Calculated properties

According to DFT (PBEsol), N substituting for O (site 6 of 6) in W3MoO12 in P4 (4.17% N) has a cell parameter a of 5.255 Å, a lattice constant c of 7.886 Å, a mean dopant–nearest-neighbour distance of 1.808 Å and a change in cell volume per atom of 0.660 %. At the DFT (PBEsol) level, Pt$_\text{Co}$ in hcp cobalt in P6$_{3}$/mmc (4.17% Pt doping) shows a cell parameter a of 2.472 Å, a lattice constant c of 3.989 Å, an average distance from the dopant site to its 12 nearest neighbors of 2.509 Å and a change in cell volume per atom of 2.178 %. According to DFT (PBE), the thallium palladium chloride Tl$_{2}$PdCl$_{4}$ in P4/mmm has a cell parameter a of 7.255 Å and a lattice constant c of 4.326 Å. Experimentally, it has a = 7.163, c = 4.282 Å (diffraction). According to DFT (PBEsol), Sn$_{3}$GeSi$_{2}$N$_{8}$ in Pm has a cell parameter a of 8.248 Å, a b lattice parameter of 3.179 Å, a lattice constant c of 8.304 Å and a ∠(a, c) of the conventional cell of 118.7 °. According to PBE+D3(BJ), Bi$_{3}$TeSe$_{2}$ in P$\bar{3}$m1 has a cell parameter a of 4.293 Å and a lattice constant c of 22.87 Å. When Bi3TeSe2 (P-3m1) is measured, a = 4.264, c = 23.25 Å (telluronevskite). At the PBE+D3(BJ) level, Ta$_\text{Nb}$ in niobium tungsten sulfide NbWS$_{4}$ in P$\bar{6}$m2 (25% Ta doping) shows a cell parameter a of 3.227 Å, a lattice constant c of 12.01 Å, an average distance from the dopant site to its 6 nearest neighbors of 2.446 Å and a change in cell volume per atom of 0.094 %. According to DFT (PBEsol), the tantalum molybdenum nitride TaMoN$_{2}$ in Imm2 has a cell parameter a of 2.898 Å, a b lattice parameter of 11.47 Å, a lattice constant c of 4.919 Å, a density of 12.39 g cm⁻³, an avg. NN distance r$_{NN}$ of 2.181 Å and a shortest nearest-neighbor distance of 2.176 Å. According to PBE+D3(BJ), Nb$_\text{Mo}$ (next to 4 S and 2 Se) in Mo$_{4}$S$_{4}$SeTe$_{3}$ in Cm (1/8 substitution) has a cell parameter a of 26.20 Å, a b lattice parameter of 3.302 Å, a lattice constant c of 5.731 Å, an average distance from the dopant site to its 6 nearest neighbors of 2.495 Å and a change in cell volume per atom of 0.226 %.